Calculated properties

| Formula | Space group | Case | Method | Remark | Result | expt. |
|---|---|---|---|---|---|---|
| cubic Rb3RhH6 | Fm-3m, cubic | -2.4% uniaxial strain along [110], other dimensions held | GGA-PBEsol | - | static dielectric constant ε0 7.9 | - |
| trigonal W3MoS5Se3 | P3m1, trigonal | - | GFN1-xTB (tight binding) | doubtful: it relaxed to a cell whose proportions differ from the given one's by over 8% | theoretical VBM–CBM gap 0.94 eV | - |
| tetragonal Ga2SbBi | P-4m2, tetragonal | on the lattice of In2SbBi | LDA | - | theoretical VBM–CBM gap 0.00 eV | - |
| orthorhombic GaAl3P2As2 | Cmm2, orthorhombic | - | HSE | - | atomic volume 21.7 Å³/atom | - |
| tetragonal LaGa2 | I4_1/amd, tetragonal | - | GGA-PBEsol | - | mean density of states in a window of roughly ±0.2 eV centred on EF 0.786 states/eV per atom; orientationally averaged unscreened plasma frequency 3.773 eV; unscreened plasma energy in the basal plane 3.854 eV; ħω_p,c 3.605 eV; orientation-averaged ρλ product 15.64 10⁻¹⁶ Ω m²; ρ0λ within the basal plane 15.24 10⁻¹⁶ Ω m² | - |
| NbPt3 | Pm-3m | - | r2SCAN-L | - | atomic volume 16.0 Å³/atom | NbPt3 (P21/m): volume 15.35 Å³/atom (diffraction) |
| SrSnV2O8 | P-3m1 | -1.5% biaxial strain in the (11-20) plane | MACE-MPA-0 (machine-learned potential) | - | strain energy per atom 2.776 meV atom⁻¹; ⟨σ∥⟩ (tension positive) -1.822 GPa | - |
| 1T-vanadium(IV) selenide | - | - | HSEsol | - | mean density of states in a window of roughly ±0.4 eV centred on EF 0.367 states/eV per atom; spin polarization near EF 80.78 %; maximum spin magnetic moment on a single atom 1.308 Bohr magnetons | - |
| rhombohedral FrRb2Ag3Bi2 | R-3m, rhombohedral | - | rev-vdW-DF2 | - | formation energy per atom -0.27 eV per atom | - |
| orthorhombic chromium tetraboride (CrB4) | Immm, orthorhombic | -0.8% uniaxial strain along [100] | MACE-MPA-0 (machine-learned potential) | - | lowest Γ-point phonon frequency excluding acoustic modes (imaginary reported as negative) 371.3 cm⁻¹ | - |
| trigonal CdHg2SeTe2 | P3m1, trigonal | - | SCAN+rVV10 | - | atomic volume 32.3 Å³/atom | - |
| monoclinic PbBrI | P2_1/m, monoclinic | - | DSH | - | theoretical min. direct gap 3.851 eV | - |